Simulation summary

With HSE06, we obtain for Cd3 Hg1 S3 Se1 (No. 38) a calculated VBM–CBM gap of 1.28 eV.

Calculations on C3H6N2S (No. 14) (2 GPa) with HSE06+D3(BJ) (remark: doubtful: the cell isn't fully relaxed) yield a calculated VBM–CBM gap of 4.72 eV.

With HSE06+D3, we obtain for SnSe2 (R-3m) (+3% uniaxial strain along [11-20]) a calculated VBM–CBM gap of 0.97 eV. Experimentally, unstrained SnSe2 (P-3m1) has an optical gap of 1.21 eV (300 K, piezoreflectance).

With HSE06, we obtain for Ga2 Mg3 Pd4 (No. 164) (+2.4% isotropic strain within the (0001) plane) a calculated VBM–CBM gap of 0.00 eV.

With PBEsol+D3, we obtain for C5H4P2O3Te2 (P-1) a calculated VBM–CBM gap of 0.96 eV.

Calculations on C1 Ga1 Rh3 (No. 221) with PBEsol yield a calculated VBM–CBM gap of 0.00 eV.

With PBEsol, we obtain for B1 In4 N1 P4 (No. 160) (-3.6% strain along the [0001] axis, no transverse cell relaxation) a calculated VBM–CBM gap of 0.00 eV.

Calculations on Cu1 V5 (No. 123) (using the Nb5Cu cell parameters) with BLYP yield a calculated VBM–CBM gap of 0.00 eV.

Calculations on Co1 Ge1 Ni3 Si1 (No. 156) (9 GPa) with LDA yield a calculated VBM–CBM gap of 0.00 eV.

With HSE06+D3, we obtain for C5H10N10O2 (No. 2) (0.5 GPa) a calculated VBM–CBM gap of 4.65 eV.

Calculations on orthorhombic sodium borofluoride (ε_[001] = +2.4%, uniaxial) with GLLB-SC yield a calculated VBM–CBM gap of 14.45 eV.

With HSE06, we obtain for Cd1 Hg2 Mg1 Se4 (No. 25) a calculated VBM–CBM gap of 1.06 eV.

Calculations on Cs1 O8 Sc1 Te2 (No. 164) with HSE06 yield a calculated VBM–CBM gap of 4.77 eV.

With HSE12s, we obtain for OsS2Br12 (C2/m) a calculated VBM–CBM gap of 1.42 eV.

With MN12-SX, we obtain for Be1 Cd1 Hg1 Se3 (No. 8) a calculated VBM–CBM gap of 1.47 eV.

Calculations on Ga1 Ge1 Li1 O4 (No. 82) with HSE06 yield a calculated VBM–CBM gap of 5.20 eV.

Calculations on delafossite silver gallate (No. 166) (+0.75% isotropic strain within the (0001) plane) with TPSSh yield a calculated VBM–CBM gap of 1.47 eV. As measured, unstrained AgGaO2 (3-layer polytype, R-3m) has a band gap of 2.5 eV (powder, diffuse reflectance).

Calculations on Br6 Ir1 Zn1 (No. 147) with SG4 yield a calculated VBM–CBM gap of 0.00 eV.

Calculations on La (Im-3m) with PBEsol yield a calculated VBM–CBM gap of 0.00 eV. Measurements on it find a band gap of 0 eV (γ, metallic, no gap).

With MGGAC, we obtain for Cu6 In1 Pt1 (No. 187) a calculated VBM–CBM gap of 0.00 eV.

With HSE06+D3(BJ), we obtain for As2PTe3 (Cm) a calculated VBM–CBM gap of 0.00 eV.

Calculations on tricalcium divanadate (Ca3V2O8) (No. 12) (ε_[010] = -0.75%, uniaxial) with r²SCAN+rVV10 yield a calculated VBM–CBM gap of 3.84 eV. In the lab, unstrained Ca3V2O8 (R3c) shows an optical gap of 3.5 eV (fundamental absorption boundary, optical absorption).

With BEEF-vdW, we obtain for Cr1 Se2 Te4 W2 (No. 156) (ferromagnetic configuration) a calculated VBM–CBM gap of 0.00 eV.

With RS-DDH, we obtain for α-Cs2CdI4 (P21/m) a calculated VBM–CBM gap of 4.80 eV.